Iridium on a lattice site (Ir_Sn) in α-tin (1 in 32) was studied in r²SCAN+SOC, where its substitution energy E_sub equals 1.4 eV.
Experimentally, bulk Rb2AgPS4 (P-1) has a band gap of 2.6 eV (298 K, diffuse reflectance). A (100)-oriented surface of Rb₂AgPS₄ in No. 2 (11.5 Å film) was studied in mBEEF, where its calculated smallest valence-to-conduction band gap at the same k-point equals 2.972 eV.
Within PET-OMat-S (machine-learned potential), Cu₃Ag₃Sn₂Sb₂ in No. 6 is found to have a ΘD (elastic) of 175.0 K.
Within MACE-MPA-0 (machine-learned potential), Mg₄Au₅Al in No. 123 is found to have a C44 of 41.92 GPa, a Hill-averaged Poisson ratio of 0.359, a longitudinal sound velocity vl (polycrystalline) of 3.313 km s⁻¹, a vt (polycrystal) of 1.553 km s⁻¹ and a ΘD (elastic) of 199.9 K.
Within r²SCAN, ordered CdS₀.₄Se₀.₆ in No. 8 is found to have a mean bond length at the Cd site for 4-fold coordination of 2.614 Å.
zinc-blende tin carbide in No. 216 was studied in HSE06, where its calculated Eg equals 1.6 eV.
B substituting for C in Cr5Ge3C in P63/mcm (25% B) was studied in SCAN+rVV10, where its D(E) averaged from about 0.4 eV below to about 0.4 eV above EF equals 0.637 states/eV per atom, its spin polarization near the Fermi level equals 11.93 %, its M_tot per cell equals 25.55 Bohr magnetons and its maximum spin magnetic moment on a single atom equals 2.019 Bohr magnetons.
Within GGA-PBEsol, CoPtGe₄ in No. 166 (remark: without LO-TO splitting) is found to have a top zone-centre optical mode of 255 1/cm.
Within HSE06, the (100) surface of Au3In5Sn in Imm2 (9.2 Å film) is found to have an electron work function of 4.3 eV.
Within HSE06, a neutral Pb vacancy in La5Pb3S in P63/mcm (36-atom cell, from the pure elements) (remark: doubtful: it includes the strain energy of another functional's geometry) is found to have an E_form of 3.3 eV.
Within GGA-PBEsol, BeCd₂ZnS₄ in No. 160 is found to have a total (electronic + ionic) dielectric constant of 10.
A lead atom occupying a bismuth lattice site (Pb_Bi) in SrBi₂O₄ in No. 166 (1 in 8) was studied in HSE06+D3(BJ), where its calculated largest eigenvalue gap in the neighborhood of the Fermi level equals 1.738 eV, its calculated HOMO-LUMO gap equals 0.864 eV, its M_tot per cell equals 1 Bohr magnetons and its maximum spin magnetic moment on a single atom equals 0.206 Bohr magnetons.
The neutral silver vacancy (V_Ag) in Mg₄Pt₂Ag in No. 166 (28-atom cell, from the pure elements) was studied in r²SCAN, where its E_form equals 0.6 eV.
Within HISS, a film with its surfaces parallel to the (101̄0) planes of Y₃Sb₂Te (about 11 Å thick ({211} on the underlying cubic axes)) is found to have a calculated Eg of 0.0 eV.
A neutral platinum-on-vanadium antisite defect (Pt_V) in V₂Pt₃ in No. 139 (25-atom cell) was studied in HSE12s, where its D(E) averaged from about 0.4 eV below to about 0.4 eV above EF equals 0.592 states/eV per atom.
Within HSE06, a (101)-oriented surface of Sc₅PtNi₄ in No. 123 (9.3 Å film) (remark: doubtful: it includes the strain energy of another functional's geometry) is found to have a specific surface energy of 1.8 J/m2.
An atomically thin sheet of PbZnTe₂ in No. 156 (1 layer) was studied in r²SCAN+D3(BJ) (remark: doubtful), where its electron effective mass m* equals 0.14 m_0.
Within GGA-PBEsol, a (110)-oriented surface of ZrMoO₄ in No. 141 (8.8 Å film) is found to have a total magnetic moment per atom of 0.3 μB per atom.
A (100)-oriented surface of LaHf₂Ir₂ in No. 139 (6.7 Å film) was studied in LDA, where its D(E) averaged from about 0.2 eV below to about 0.2 eV above EF equals 1.081 states/eV per atom.
Nb₆WRh in No. 139 was studied in GGA-PBEsol, where its bulk modulus K equals 214 GPa.
Within r²SCAN+SOC, Nb₂Mo₄IrRh in No. 6 (remark: doubtful: it includes the strain energy of another functional's geometry) is found to have an enthalpy of mixing ΔH_mix from the Ama2 end members NbMo₂Ir and NbMo₂Rh of -1.982 meV per atom.
Within r²SCAN, a (112̄0)-oriented surface of LiBaAlF₆ in No. 149 (5.1 Å film) is found to have a nearest-neighbor distance averaged over all atoms of 1.830 Å, a film thickness t from the outermost nuclear positions of 4.782 Å and a shortest interatomic contact of 1.714 Å.
A neutral Te vacancy (next to 2 Hg and 2 Zn) in Mg2HgZn2Te5 in Imm2 (30-atom cell) was studied in N12, where its calculated largest eigenvalue gap in the neighborhood of the Fermi level equals 1.379 eV and its calculated HOMO-LUMO gap equals 1.379 eV.
Within GGA-PBEsol, a bismuth atom occupying a niobium lattice site (Bi_Nb) in NbSi₄C₅ in No. 156 (1 in 7) is found to have a substitution energy E_sub of 3.2 eV.
Within HISS, the (0001) surface of Ca2RuZn6 in P-3m1 (17.4 Å film) is found to have a D(E) averaged from about 0.2 eV below to about 0.2 eV above EF of 0.373 states/eV per atom.
pyrite-type SiN₂ was studied in LDA, where its calculated largest eigenvalue gap in the neighborhood of the Fermi level equals 5.353 eV and its calculated HOMO-LUMO gap equals 5.353 eV.
Hf₃Al₂ in No. 136 was studied in HISS, where its D(E) averaged from about 0.4 eV below to about 0.4 eV above EF equals 0.610 states/eV per atom.
A (110)-oriented surface of Y₅SnS₄ in No. 87 (12.5 Å film) was studied in HSE12s, where its calculated Eg equals 0.0 eV.
orthorhombic zinc tin nitride in No. 33 was studied in PET-OMat-S (machine-learned potential), where its mean atomic volume equals 14 Å3/atom.
CaPdAs in No. 38 was studied in PET-OMat-S (machine-learned potential), where its mean atomic volume equals 22 Å3/atom.
Within GGA-PBEsol, Ga₃BP₂Sb₂ in No. 8 is found to have a D(E) averaged from about 0.4 eV below to about 0.4 eV above EF of 0.110 states/eV per atom.
The (100) surface of ScTaCo2Bi2 in Pmn21 (4.3 Å film) was studied in GGA-PBEsol, where its E_vac − E_VBM equals 4.1 eV.